DFT results

[HSE06 hybrid DFT] CaCrOSe [Pmn2_1] (remark: doubtful: it relaxed to a cell whose proportions differ from the given one's by over 8%): mean atomic volume = 19.6 A^3/atom
[DFT-LDA] Ta3Mn2 [R-3m]: mean atomic volume = 14.4 A^3/atom
[r2SCAN meta-GGA] In2S3 [R-3c]: mean atomic volume = 22.3 A^3/atom; vs experimental value: volume = 21.83 Å³/atom (diffraction)
[DFT (PBEsol)] TiSiCSn [R3m]: mean atomic volume = 17.3 A^3/atom
[DFT-LDA] InTaF6 [R-3m]: mean atomic volume = 14.8 A^3/atom
[HSE06 hybrid DFT] Heusler Co2MnSb: mean atomic volume = 13.4 A^3/atom
[r2SCAN meta-GGA] MgGeP2O8 [C2/m], -1% uniaxial strain parallel to [001]: mean atomic volume = 10.4 A^3/atom
[HSE12] NbRhCu4 [F-43m]: mean atomic volume = 12.7 A^3/atom
[r2SCAN meta-GGA] CsAgZnSe2 [I-4m2]: mean atomic volume = 27.3 A^3/atom
[HSE06 hybrid DFT] Mn2FeSn [F-43m]: mean atomic volume = 17.1 A^3/atom
[DFT-LDA] RbCdBiF6 [P312]: mean atomic volume = 19.2 A^3/atom
[DFT (PBEsol)] Ti2W2Ru [I4/mmm]: mean atomic volume = 15.0 A^3/atom
[DFT-LDA] TiRhCu2 [P4/mmm]: mean atomic volume = 12.5 A^3/atom
[HSE06 hybrid DFT] Ir2Ni4In2BC [I4/mmm]: mean atomic volume = 12.4 A^3/atom
[DFT (PBEsol)] BaInAlTe4 [P4/nbm]: mean atomic volume = 36.0 A^3/atom
[PET-MAD-S 1.6 (machine-learned potential)] Si2CSn [Fmm2], (001) plane strained biaxially by +3.6%: mean atomic volume = 19.5 A^3/atom
[BLYP] Rh2In2Sn [P-3m1], (0001) plane strained biaxially by -1.5%: mean atomic volume = 21.2 A^3/atom
[DFT-LDA] La3CoSn [Pm-3m], (111) plane strained biaxially by -0.8%: mean atomic volume = 27.8 A^3/atom
[HSE06 hybrid DFT] Y3PdCu2 [P4/mmm]: mean atomic volume = 21.4 A^3/atom
[r2SCAN+D3(BJ)-ATM] Zn5HgO6 [C2/m]: mean atomic volume = 10.5 A^3/atom
[r2SCAN meta-GGA] Cs2PtF4Cl2 [I4/mmm], -2% uniaxial strain parallel to [001]: mean atomic volume = 22.6 A^3/atom
[r2SCAN meta-GGA] KCd2InSe4 [I-42m]: mean atomic volume = 30.8 A^3/atom
[optB86b-vdW] RbMg4Sb3 [P4/mmm], at 8 GPa: mean atomic volume = 25.2 A^3/atom
[DFT (PBEsol)] SrCuSi [P-6m2]: mean atomic volume = 21.9 A^3/atom